First-principles data

zinc-blende CdSe / PBEsol / cell length a 6.082 Å / D_calc 5.651 g/cc / nearest-neighbor distance averaged over all atoms 2.634 Å / shortest Se–X distance (X in the first shell) 2.634 Å / distance from selenium to the furthest atom in its first coordination sphere 2.634 Å [experimental value: a = 6.077 Å (zinc blende), density 5.66 g/cm³ (zinc blende)]
ε-HfH2 in I4/mmm, No. 139 / r²SCAN / cell length a 3.457 Å / c-axis length 4.298 Å / D_calc 11.67 g/cc / nearest-neighbor distance averaged over all atoms 2.035 Å [experimental value: a = 3.461, c = 4.395 Å (diffraction), density 11.4 g/cm³]